Calculated properties

With PET-OMat-S (machine-learned potential), we obtain for monoclinic Ge2 Pb1 Se3 in P2_1/m, no. 11 a volume of 27.1 Å³/atom.
With GGA-PBEsol, we obtain for Na2CdMnCl6 in R3 a volume of 23.1 Å³/atom.
With EAM (force field), we obtain for cubic Ta1 Ti1 W2 in Pm-3m, no. 221 a volume of 16.7 Å³/atom.
Calculations on Hf3Zr3PtSb2 in P-62m (+1% biaxial strain in the (11-20) plane) with PET-OMat-S (machine-learned potential) yield a volume of 22.0 Å³/atom.
Calculations on rhombohedral Cr3 Hf2 N7 Ti2 in R3m, no. 160 (at 12 GPa) with MACE-MPA-0 (machine-learned potential) yield a volume of 9.2 Å³/atom.
With r²SCAN, we obtain for orthorhombic Ga3 Sc2 in Immm, no. 71 (+1% biaxial strain in the (100) plane) a volume of 19.0 Å³/atom.
Calculations on orthorhombic Li3 Nb1 S2 Se2 in Cmm2, no. 35 (+0.8% biaxial strain in the (100) plane) with HSE06 yield a volume of 29.8 Å³/atom.
With r2SCAN+rVV10, we obtain for orthorhombic Mo1 Nb1 Te4 in Amm2, no. 38 (+0.8% uniaxial strain along [100]) a volume of 26.5 Å³/atom.
Calculations on tetragonal Co1 Hf2 in I4/mcm, no. 140 with HSE12+SOC yield a volume of 17.9 Å³/atom.
Calculations on monoclinic ordered Mg0.5Zn0.5S in Pm, no. 6 with GGA-PBEsol yield a volume of 20.8 Å³/atom.
With r²SCAN, we obtain for tetragonal Fe1 Ga1 Y1 in P4/nmm, no. 129 (+1% biaxial strain in the (110) plane) a volume of 19.1 Å³/atom.
With WC, we obtain for monoclinic ordered Cs2Na0.5Li0.5BP2 in Cm, no. 8 a volume of 29.6 Å³/atom.
Calculations on tetragonal Al2 Y3 in P4/mmm, no. 123 (at 6 GPa) with OFR2 yield a volume of 22.8 Å³/atom.
With Hartree-Fock, we obtain for trigonal ordered Ga1.5Al1.5P2N in P3m1, no. 156 a volume of 17.5 Å³/atom.
With PET-OMat-S (machine-learned potential), we obtain for cubic Ag1 Hf1 Zn2 in Fm-3m, no. 225 a volume of 16.8 Å³/atom.
Calculations on cubic carbon diselenide in Pa-3, no. 205 (at 2 GPa) with PET-MAD-S 1.6+D3(BJ) (machine-learned potential) yield a volume of 24.8 Å³/atom.
Calculations on rhombohedral manganese monoxide in R-3m, no. 166 (-1.2% biaxial strain in the (0001) plane) with r²SCAN yield a volume of 10.6 Å³/atom. Experimentally, unstrained MnO (Fm-3m) has a volume of 10.99 Å³/atom (diffraction).
With PET-OMat-S+D3(BJ) (machine-learned potential), we obtain for Ne in Fm-3m a volume of 21.6 Å³/atom.
Calculations on CrSi2-type WAl2 (at 2 GPa) with SG4 yield a volume of 15.0 Å³/atom.
Calculations on K2AlInSb2 in Cm with HSE06 yield a volume of 34.8 Å³/atom.
Calculations on In6WO12 in R-3 (-0.75% biaxial strain in the (11-20) plane) with GGA-PBEsol yield a volume of 12.3 Å³/atom. In the lab, unstrained In6WO12 (R-3) shows a volume of 12.19 Å³/atom (diffraction).
With r²SCAN, we obtain for RbHg2AlTe4 in I222 a volume of 38.1 Å³/atom.
Calculations on A15 Nb3Si in Pm-3n, no. 223 with PET-OMat-S (machine-learned potential) yield a volume of 16.8 Å³/atom. When Nb3Si (Pm-3m) is measured, the volume is 18.79 Å³/atom (diffraction).
With SevenNet-0 (machine-learned potential), we obtain for orthorhombic Ca4 N2 Se1 in Cmcm, no. 63 (at 20 GPa) a volume of 16.0 Å³/atom.
Calculations on VRuCoAg in Pmmm with AM05 yield a volume of 13.0 Å³/atom.
With LDA, we obtain for cubic bismuth monoiodide in F-43m, no. 216 a volume of 48.8 Å³/atom. Measurements on BiI (C2/m) find a volume of 39.78 Å³/atom (diffraction).
Calculations on cubic Ir1 Pb2 in Fm-3m, no. 225 with vdW-DF2 yield a volume of 28.2 Å³/atom.
Calculations on trigonal ordered ZrSnS2.5Se1.5 in P3m1, no. 156 (at 2 GPa) with HSE06+D3 yield a volume of 22.7 Å³/atom.
Calculations on orthorhombic Pb1 Pt3 Sb2 in Cmcm, no. 63 with HSE06 yield a volume of 21.0 Å³/atom.
With GGA-PBEsol, we obtain for rhombohedral Ir1 Pd3 Y2 in R-3m, no. 166 (at 8 GPa) a volume of 17.1 Å³/atom.
With GGA-PBEsol, we obtain for Al in Fm-3m a volume of 16.1 Å³/atom. Experiment gives it a volume of 16.41 Å³/atom (diffraction).
With GGA-PBEsol, we obtain for MnPtNiSn in F-43m (at 4 GPa) a volume of 14.5 Å³/atom.